With r2SCAN, we obtain for L12 MnZn3 in Pm-3m a modulus of elasticity in shear of 59.8 GPa, a Young's modulus of elasticity of 148 GPa, a Poisson ratio (ν) of 0.24, a ρ_calc of 7.54 g/cm3, a bulk modulus under hydrostatic loading of 95.8 GPa and a universal anisotropy index (5G_V/G_R + K_V/K_R − 6) of 0.41.
With r2SCAN, we obtain for PtPdLa2Ge4 in Amm2 a modulus of elasticity in shear of 45.5 GPa, a Young's modulus of elasticity of 119 GPa, a Poisson ratio (ν) of 0.30, a ρ_calc of 8.52 g/cm3, a bulk modulus under hydrostatic loading of 100 GPa and a universal anisotropy index (5G_V/G_R + K_V/K_R − 6) of 0.14.
Calculations on PtLu in Pnma with r2SCAN yield a modulus of elasticity in shear of 37.6 GPa, a Young's modulus of elasticity of 102 GPa, a Poisson ratio (ν) of 0.36, a ρ_calc of 14.8 g/cm3, a bulk modulus under hydrostatic loading of 117 GPa and a universal anisotropy index (5G_V/G_R + K_V/K_R − 6) of 0.87.
Calculations on brookite titania in Pbca with r2SCAN yield a modulus of elasticity in shear of 89.7 GPa, a Young's modulus of elasticity of 236 GPa, a Poisson ratio (ν) of 0.32, a ρ_calc of 4.12 g/cm3, a bulk modulus under hydrostatic loading of 216 GPa and a universal anisotropy index (5G_V/G_R + K_V/K_R − 6) of 0.15. Experimentally, it has a density of 4.12 g/cm³ (brookite, X-ray). Experimentally, TiO2 (P42/mnm) has a Poisson's ratio of 0.276 (Hill average of measured elastic constants). Experimentally, TiO2 (rutile, P42/mnm) has a shear modulus of 112.4 GPa (298 K, isotropic average) and a bulk modulus of 216 GPa (298 K). Experimentally, TiO2 (tetragonal) has a Young's modulus of 280 GPa.
Calculations on PtRh4V in Cmmm with r2SCAN yield a modulus of elasticity in shear of 152 GPa, a Young's modulus of elasticity of 386 GPa, a Poisson ratio (ν) of 0.27, a ρ_calc of 13.2 g/cm3, a bulk modulus under hydrostatic loading of 276 GPa and a universal anisotropy index (5G_V/G_R + K_V/K_R − 6) of 0.39.
With r2SCAN, we obtain for Ir3Ru3Nb2 in Pmmm a modulus of elasticity in shear of 166 GPa, a Young's modulus of elasticity of 423 GPa, a Poisson ratio (ν) of 0.28, a ρ_calc of 15.1 g/cm3, a bulk modulus under hydrostatic loading of 314 GPa and a universal anisotropy index (5G_V/G_R + K_V/K_R − 6) of 0.94.
With r2SCAN, we obtain for TbRhZn in Pnma a modulus of elasticity in shear of 32.8 GPa, a Young's modulus of elasticity of 89.5 GPa, a Poisson ratio (ν) of 0.36, a ρ_calc of 9.72 g/cm3, a bulk modulus under hydrostatic loading of 110 GPa and a universal anisotropy index (5G_V/G_R + K_V/K_R − 6) of 0.70.
With r2SCAN, we obtain for RhHf3Si3 in Cmcm a modulus of elasticity in shear of 111 GPa, a Young's modulus of elasticity of 275 GPa, a Poisson ratio (ν) of 0.24, a ρ_calc of 10.4 g/cm3, a bulk modulus under hydrostatic loading of 178 GPa and a universal anisotropy index (5G_V/G_R + K_V/K_R − 6) of 0.21.